LuAg2 [I4/mmm, tetragonal] by optB88-vdW → volume per atom 20.4 A^3/atom
rocksalt lithium bromide [Fm-3m, cubic] by optB86b-vdW → calculated min. direct gap 5.05 eV; vs measured: band gap 7.6 eV (rock salt, mostly low-temperature values)
MgAgAs-type ErPdSb by vdW-DF3-opt2 → formation energy per atom -1.11 eV atom⁻¹
Magnéli phase tetravanadium heptoxide by LDA → formation energy per atom -2.68 eV atom⁻¹; vs measured: formation enthalpy -635 kcal/mol (298 K)
hexagonal Mn5Si3 by r2SCAN+D3 → magnetization M 1.73 μB/atom
Co2FeGa [Fm-3m] by r2SCANh → volume per atom 11.4 A^3/atom; vs measured: volume 11.80 Å³/atom (diffraction)
indium monoantimonide-I by PET-OMat (a learned potential that was trained on PBE), at its own relaxed structure and not DFT's → formation energy per atom -0.11 eV atom⁻¹; vs measured: formation enthalpy -30.5 kJ/mol (zincblende, 300 K)
cobalt triphosphide skutterudite by r2SCAN0 → calculated bandgap 0.79 eV; vs measured: optical gap 0.45 eV (at an unstated temperature)
wurtzite-stannite copper cadmium germanium sulfide [Pmn2_1, orthorhombic] by r2SCAN0 → volume per atom 19.8 A^3/atom; vs measured: volume 19.85 Å³/atom (diffraction)
double perovskite barium nickel tungstate by AM05 → unit-cell edge length a 8.016 Å; vs measured: a = 8.064 Å (diffraction)
KF (potassium fluoride) [Fm-3m, cubic] by optB86b-vdW → single-crystal elastic constant C33 75.9 GPa, single-crystal elastic constant C44 12.5 GPa, single-crystal elastic constant C66 12.5 GPa; vs measured: C44 12.32 GPa (single crystal, 300 K)
KB6 (potassium hexaboride) [Pm-3m, cubic] by HSE06 → calculated bandgap 0.00 eV